Computed values

SnGeSb4Se8 (space group P1, triclinic)
functional: HSE06@PBE
remark: doubtful: the step to a band edge, which was taken from another method's bands, may not hold here
computed smallest direct gap: 0.503 eV

wurtzite AlSb, under +2.25% shear between [11-20] and [0001]
functional: HSE06@PBE
computed smallest direct gap: 1.567 eV
experimental value: AlSb (F-43m): smallest direct gap = 2.22 eV (single crystal, 300 K, p-type, electroreflectance)

BaAl2TiO6 (space group P4/mmm)
functional: DFT-HSE06
computed smallest direct gap: 1.676 eV

SrPbF4 (space group P4/nmm, tetragonal)
functional: HSE06@PBE
computed smallest direct gap: 5.415 eV

InCl, 2D sheet
functional: HSE06@PBE
computed smallest direct gap: 3.539 eV

SrHfN2 (space group P4/nmm, tetragonal), 20 GPa
functional: revTPSS
computed smallest direct gap: 1.265 eV

AuAlSSe (space group Cc)
functional: DFT-PBEsol
computed smallest direct gap: 1.674 eV

Pb2HfTiO6 (space group P4/mmm, tetragonal)
functional: vdW-DF2
computed smallest direct gap: 1.735 eV

w-BN, +2% strain applied along the [0001] axis
functional: PBE0+D4
computed smallest direct gap: 10.30 eV
experimental value: BN (hexagonal (h-BN), P63/mmc): smallest direct gap = 6.45 eV (film, doped, 300 K, photocurrent excitation spectroscopy)

Cs2SeBr6 (space group Fm-3m, cubic), (001) plane strained biaxially by -1%
functional: DFT-PBEsol
computed smallest direct gap: 2.001 eV

ZrPdSn (space group F-43m, cubic), (111) plane strained biaxially by +0.75%
functional: DFT-PBEsol
computed smallest direct gap: 0.973 eV

BaSrZr2O6 (space group Amm2, orthorhombic)
functional: DFT-PBEsol
computed smallest direct gap: 3.418 eV